First-principles data

| formula | space group | case | method | result | lab value |
|---|---|---|---|---|---|
| trigonal LuO8RbW2 | P-3m1, No. 164 | - | r2SCANh | formation energy -2.69 eV/atom | - |
| cubic AsK3S4 | I-43m, No. 217 | - | r²SCAN | volume 28.2 Å³/atom | - |
| monoclinic F7KTi2 | P2/m, No. 10 | - | r2SCAN+U | volume 13.3 Å³/atom | - |
| hexagonal GeIrLa | P6_3/mmc, No. 194 | - | GGA-PBE | net magnetic moment 0.00 μB/atom | - |
| beta-Li2O3Ti | C2/c, No. 15 | - | HSE | net magnetic moment 0.00 μB/atom | - |
| monoclinic EuS3Te | P2_1/m, No. 11 | - | r2SCAN+D3 | volume 25.2 Å³/atom | - |
| YNi4Pd | F-43m | - | r²SCAN | largest atomic moment 0.54 μB; magnetisation 0.28 T; size of the spin polarisation at Fermi level 55 %; lead of parallel spins over the best other order 13 meV per magnetic atom | - |
| cubic As2O3 | I-43d, No. 220 | - | HSE06+D3 | theoretical least direct gap 4.63 eV; density 4.15 g/cm³; energy above competing phases 97 meV/atom | As2O3 (cubic, Fd-3m): density 3.86 g/cm³; As2O3 (monoclinic, P21/c): band gap 4.0 eV |
| monoclinic FeO4Ta | P2/c, No. 13 | - | r2SCAN+rVV10 | density 7.61 g/cm³; energy above competing phases 62 meV/atom; cohesive energy 6.60 eV/atom | - |
| hexagonal CaCsSb | P6_3/mmc, No. 194 | - | GGA-PBE | density 3.42 g/cm³; energy above competing phases 215 meV/atom; cohesive energy 2.40 eV/atom | - |
| orthorhombic Al2FeNi | Pmmm, No. 47 | - | r²SCAN | volume 12.2 Å³/atom | - |
| cubic O3SrTi | - | spin-restricted | GGA-PBE | volume 12.2 Å³/atom | O3SrTi (Pm-3m): volume 11.91 Å³/atom (diffraction) |